First-principles data

CaY2O4 (space group Fd-3m) by Boltzmann equation in r²SCAN -> relative coherence contribution to the lattice thermal conductivity at 600 K (BTE, r2SCAN) 6.64 %, highest-to-lowest directional ratio of lattice thermal conductivity κl at 600 K obtained by solving the BTE with r2SCAN force constants 1.00, lattice thermal conductivity along the least conductive direction at 600 K (BTE, r2SCAN) 7.68 W m-1 K-1, mean relative phonon linewidth at 600 K (BTE, r2SCAN) 2.97 %, r²SCAN-calculated mean κph at 600 K 7.68 W m-1 K-1
Mg6Rh5 (space group I4/mmm) by DFT-r2SCAN -> magnetic moment 0.0 μ_B/atom
Sr2YTaO6 (space group P21/c) by evGW0 -> calculated bandgap energy 6.5 eV; vs experimental value: optical gap 4.7 eV (at room temperature, from the onset of optical absorption)
CaCoF6 (space group R-3), start: HSE06 by DFT (HSE06) -> HSE06 band gap before the G0W0 quasiparticle correction 3.66 eV
CaCo2P2(001) slab (space group I4/mmm) by DFT-r2SCAN -> workfunction 1.7 eV
Suzuki-type Na6MgBr8 by DFT-r2SCAN -> lattice thermal conductivity along the a axis at room temperature from the Boltzmann transport equation with r2SCAN 0.95 W m-1 K-1, b-axis lattice thermal conductivity at room temperature from the Boltzmann transport equation with r2SCAN 0.95 W m-1 K-1, c-axis lattice thermal conductivity at room temperature from the Boltzmann transport equation with r2SCAN 0.95 W m-1 K-1, mean free path above which phonons carry half of the heat at room temperature (Boltzmann transport, r²SCAN) 10.8 nm, Tr(κL)/3 of the isotopically pure material at room temperature (BTE, r2SCAN functional) 0.96 W m-1 K-1, four-phonon scattering rate of heat-carrying phonons normalized to their total rate at room temperature (Boltzmann equation, r2SCAN functional) 13.4 %
Fe5Ir4 (space group I4/mmm) by DFT-r2SCAN -> magnetic moment 0.0 μ_B/atom
Ca2ScPt7P3 (space group I-4m2) by DFT-PBEsol -> phonon-limited electrical resistivity at room temperature in the lowest-resistivity direction 40.71 μΩ cm, ρ_max/ρ_min over crystal directions 2.98, phonon-limited electrical resistivity at 77 K from the Ziman formula 8.77 μΩ cm, phonon-limited TCR at room temperature 0.367 % per K, electron mean free time in the Drude model at room temperature 14.9 fs, PBEsol plasma energy 2.51 eV
ScRhGa3(101) slab (space group Pnma) by DFT-r2SCAN -> γ_surf 1.2 J/m2
Nb2Rh5(151) slab (space group Cmmm) by DFT-r2SCAN -> workfunction 4.7 eV
AgCrSnSe2S2(110) slab (space group Imm2) by DFT-r2SCAN -> γ_surf 0.4 J/m2
indium monotelluride (InTe) (space group I4/mcm) by HSE06+D3 -> mean atomic volume 30 Å^3/atom; vs experimental value: InTe (Fm-3m): volume 29.22 Å³/atom (diffraction)
Zr5Si3N (space group P63/mcm) by isotropic Eliashberg theory in r²SCAN -> superconducting critical temperature Tc (isotropic Migdal–Eliashberg, r2SCAN, with any spin–orbit coupling correction) 0.5 K
magnesium pyrosulfate (MgS2O7) (space group P-1) by HSE06, of the electrons alone, at long wavelengths -> refractive index anisotropy (Δn) 0.035, index of refraction (n) 1.469
ordered AgGaTe1.5Se0.5 (space group C2) by r²SCAN+rVV10 -> D_calc 5.92 g/cm^3, decomposition energy (negative if stable) 9 meV/atom, cohesive energy 3.17 eV per atom
Tl2Mn3Te6 (space group C2/m), (131) surface by DFT-r2SCAN -> workfunction 4.9 eV
Ba2Mg3H10 (space group C2/m) by DFT-r2SCAN -> calculated bandgap energy 3.6 eV
AcAlO3 (space group Pm-3m) by a photodiode's simulation (drift-diffusion, with HSE06's gap and AMSET on r²SCAN's bands) -> photodetector bandwidth 1.80 GHz, product of 3 dB bandwidth and QE 0.33 GHz, photodiode saturation current density 830.9 A/cm², photodiode quantum efficiency (QE) at 193 nm 18 %
Ca5ZnO6 (space group C2/m) by r²SCANh (remark: without LO-TO splitting) -> highest-frequency Γ mode without LO–TO splitting 506 1/cm
stannite CuZn2InS4 (space group I-42m) by vdW-DF-cx -> formation energy per atom -0.7 eV per atom
La2PtSi2(001) slab (space group C2/m) by DFT-r2SCAN -> workfunction 2.8 eV
strontium gallium tantalate (Sr2GaTaO6) (space group I4/m) by DFT-HSE06 -> calculated lowest direct bandgap 5.74 eV, calculated band gap in the presence of spin-orbit coupling 5.64 eV, D_calc 7.08 g/cm^3, decomposition energy (negative if stable) -16 meV/atom
spinel ZnSc2S4 by Slack's formula on r²SCAN's elastic constants -> lattice thermal conductivity estimated with the Slack equation at room temperature 4.1 W m-1 K-1
SrCdBi2(102) slab (space group I4/mmm) by DFT-r2SCAN -> γ_surf 0.5 J/m2